Calculated properties

alpha-tungsten
functional: DFT (PBE)
elastic modulus C44: 144.8 GPa
ν_H: 0.289
longitudinal sound velocity v_l (polycrystalline): 5.162 km s⁻¹
transverse elastic wave velocity in the polycrystal: 2.811 km s⁻¹
Debye temperature (elastic): 370.4 K
lab value: C44 151 GPa (bcc, single crystal, 298 K), Poisson's ratio 0.283 (298 K), longitudinal speed of sound 5221 m/s (293 K, annealed), transverse speed of sound 2.88 km/s, Debye temperature 400 K (low-temperature value)

CuAl in R-3m
functional: DFT (PBEsol)
atomic volume: 13.5 Å^3/atom
lab value: CuAl (C2/m): volume 14.03 Å³/atom (diffraction)

Ta₃HfC₄ in #123
functional: r2SCAN meta-GGA
density of states N(E) averaged over approximately E_F ± 0.2 eV: 0.290 states/eV per atom

GaAlN2 in P4/mmm
functional: DFT-LDA
E_form: -0.95 eV per atom

PdRuGe in #216
functional: DFT (PBEsol)
D_calc: 9.931 g/cm³
average nearest-neighbor distance ⟨d_NN⟩: 2.478 angstrom
lattice parameter a: 5.722 angstrom
mean distance between the ruthenium site and the 10 closest atoms: 2.708 angstrom

rock-salt SrTe in Fm-3m, at 2 GPa
functional: HSE06 hybrid DFT
theoretical smallest direct gap: 3.116 eV
lab value: SrTe (Fm-3m) at ambient pressure: smallest direct gap 3.6 eV (optical spectroscopy)

chalcopyrite copper indium telluride
functional: DFT (PBEsol)
Voigt–Reuss–Hill shear modulus: 20.82 GPa
E_VRH: 54.97 GPa
elastic modulus C11: 68.38 GPa
elastic modulus C12: 42.68 GPa
elastic modulus C13: 42.01 GPa
elastic modulus C33: 67.61 GPa
lab value: Young's modulus 64 GPa (chalcopyrite, ultrasound)

RuCuNb₂ in #123
functional: DFT (PBEsol)
bulk modulus B: 210 GPa

TiMo2Pt in P42/mmc
functional: EAM (force field)
atomic volume: 16.4 Å^3/atom

TaHfC2 in P4/mmm
functional: DFT (PBEsol)
Debye temperature (elastic): 584.4 K

ordered Si₀.₅Ge₀.₅ in #187
functional: DFT (PBEsol)
bulk modulus B: 82 GPa

ordered AlP₀.₅Sb₀.₅ in #156, at 2 GPa
functional: r2SCAN+D4
effective mass of electrons: 0.19 m_0

AlBPSb in #156, at the lattice parameters of GaBPSb
functional: DFT (PBEsol)
average nearest-neighbor distance ⟨d_NN⟩: 2.143 angstrom
mean distance between the aluminum site and the 3 closest atoms: 2.327 angstrom

rock-salt ZrC in Fm-3m, +0.75% biaxial strain in the (001) plane
functional: DFT (PBEsol)
density of states N(E) averaged over approximately E_F ± 0.2 eV: 0.154 states/eV per atom
Fermi-surface average of v_F: 5.529 10⁵ m/s
Drude ħω_p (rms average over x, y and z): 3.188 eV
in-plane Drude plasma frequency: 3.213 eV
⟨ρλ⟩ (orientational average): 31.18 10⁻¹⁶ Ω m²
basal-plane resistivity scaling figure of merit (ρ_0λ): 30.48 10⁻¹⁶ Ω m²

CaAl2Si2-type BaMg2As2 in P-3m1
functional: HSE06@PBE
theoretical band gap: 1.70 eV

HfTaNbC₃ in #107
functional: DFT (PBE)
atomic volume: 11.6 Å^3/atom

PtS in P42/mmc, -2% biaxial strain in the (001) plane
functional: GW (G₀W₀@PBE)
theoretical smallest direct gap: 1.160 eV
lab value: unstrained PtS (tetragonal, B17, P42/mmc): optical gap 0.8 eV (polycrystal)

B3 beryllium telluride
functional: DFT-LDA
theoretical band gap: 1.74 eV
lab value: band gap 2.8 eV (zinc blende, 300 K, indirect, optical reflection)

CaSTe₄ in #63
functional: DFT (PBEsol)
atomic volume: 34.0 Å^3/atom

TiTaC in #156
functional: DFT (PBEsol)
remark: without LO-TO splitting
highest optical phonon frequency at Γ: 645 cm⁻¹

NiCu₃ in #221, at the lattice parameters of PtCu₃
functional: vdW-DF-cx
maximum spin magnetic moment on a single atom: 0.000 Bohr magnetons

B1 strontium selenide, (001)-plane biaxial strain: -1.5%
functional: optB88-vdW
energy relative to the unstrained structure: 5.192 meV/atom
mean in-plane stress σ_∥ (positive = tensile): -1.880 GPa

In2GaPSb2 in I-4m2
functional: DFT (PBE)
atomic volume: 30.8 Å^3/atom

Ca2PCl in R-3m
functional: WC
theoretical smallest direct gap: 1.645 eV

magnesium germanium nitride (MgGeN₂) in #166
functional: GLLB-SC
effective mass of electrons: 0.46 m_0

NiB in Cmcm, -3.6% biaxial strain in the (100) plane, other dimensions held
functional: DFT (PBEsol)
electron-phonon mass enhancement parameter λ: 0.171
300 K electron mean free path: 16.42 nm

rocksalt magnesium selenide in #225, at 6 GPa
functional: GW (G₀W₀@LDA)
theoretical band gap: 2.90 eV
lab value: MgSe (zinc blende, F-43m) at ambient pressure: band gap 4.05 eV (300 K)

cubic gallium antimonide
functional: DFT (PBE)
atomic volume: 30.0 Å^3/atom

L12 TiPt₃
functional: DFT (PBEsol)
remark: doubtful
electron-phonon mass enhancement parameter λ: 0.097

HfZrNb₂N₄ in #119
functional: DFT (PBEsol)
remark: without LO-TO splitting
highest optical phonon frequency at Γ: 565 cm⁻¹

aluminum nitride (AlN) in #216
functional: DFT (PBEsol)
remark: without LO-TO splitting
highest optical phonon frequency at Γ: 652 cm⁻¹
lab value: AlN (F-43m): highest zone-centre phonon 646 cm⁻¹ (film, infrared spectroscopic ellipsometry)

hexagonal close-packed zinc
functional: DFT (PBEsol)
lowest zone-centre optic mode frequency (negative when imaginary): 73.10 cm⁻¹